We ran PET-OMAD-S (machine-learned potential) on Ti3VC2N2 (R-3m) (+1.6% uniaxial strain along [0001]) and found that its strain-induced change in total energy is 2.624 meV per atom and its σ$_{uniaxial}$ (tensile > 0) is 5.668 GPa.

We ran HSE06@PBE on a nanosheet of sodium bismuth chloride NaBiCl$_4$ and found that its calculated energy gap is 3.78 eV.

We ran DFT-PBE on SbGaNAs (Pm, No. 6) and found that its average Sb-site bond length (first coordination sphere) is 2.372 angstrom.

We ran DFT-PBEsol on the manganese chromium sulfide MnCr$_2$S$_4$ (C2/m, No. 12) (-1.2% [010] uniaxial strain) and found that its longest center-to-vertex distance in the Mn coordination polyhedron is 2.429 angstrom and its average transverse strain is -0.108 %.

We ran DFT-r2SCAN on Sn$_7$Ge$_2$Si$_7$ (P3m1, No. 156) and found that its formation energy is 0.18 eV per atom.

We ran DFT-r2SCAN on the indium copper oxide InCu$_3$O$_2$ (R-3m, No. 166) and found that its cell volume per atom is 15.7 Å³/atom.

We ran DFT-r2SCAN on the magnesium mercury zinc oxide Mg$_2$HgZnO$_4$ (P4/mmm, No. 123) ((100) biaxial strain, ε$_∥$ = +1.5%, ε$_⊥$ = 0) and found that its calculated energy gap is 0.00 eV.

When TiSi$_2$O$_6$ (C2, No. 5) (under biaxial strain of -1% in the (001) plane) is calculated with rigid-ion Morse (force field), the strain-induced change in total energy is 0.612 meV per atom and the average of the two in-plane principal stresses (tension taken as positive) is -0.704 GPa.

We ran B3LYP on 2H-ScCuO$_2$ (P6$_3$/mmc, No. 194) (under biaxial strain of +2.4% in the (10-10) plane) and found that its calculated direct gap E$_g$,dir is 4.108 eV. Measurements on unstrained ScCuO2 (3-layer polytype, R-3m) find an optical gap of 3.88 eV (powder, UV-vis absorption spectra).

When the lithium barium arsenide LiBaAs (P-6m2, No. 187) (under biaxial strain of -1.2% in the (0001) plane) is calculated with DFT-PBEsol, the cell volume per atom is 25.8 Å³/atom.

We ran DFT (LDA) on the copper gallium aluminum oxide Cu$_2$GaAlO$_4$ (P-3m1, No. 164) (-0.5% [11-20] uniaxial strain) and found that its strain-induced change in total energy is 0.195 meV per atom and its σ$_{uniaxial}$ (tensile > 0) is -1.239 GPa.

We ran DFT-PBEsol on SnSi$_3$Ge$_4$ (Pmm2, No. 25) ((001) biaxial strain, ε$_∥$ = -4.5%, ε$_⊥$ = 0) and found that its calculated energy gap is 0.00 eV.

When TeMoS$_6$ (P4/mmm, No. 123) (at a pressure of 4 GPa) is calculated with DFT (LDA) (remark: doubtful), the N(E) within ~0.2 eV of E$_F$ is 0.653 states/eV per atom.

When KLa2TaO6 (P21/c) is calculated with optB88-vdW, the electron effective mass is 1.05 m0.

When LiMgN (Pnma) (-4.5% biaxial strain in the (100) plane, other dimensions held) is calculated with DFT-r2SCAN, the calculated energy gap is 2.84 eV. In the lab, unstrained LiMgN (alloy, Fm-3m) shows a band gap of 3.2 eV (photoacoustic spectroscopy).

We ran HSE06@PBE on the indium gallium aluminum arsenide InGa$_2$AlAs$_4$ (Cm, No. 8) and found that its calculated direct gap E$_g$,dir is 1.281 eV.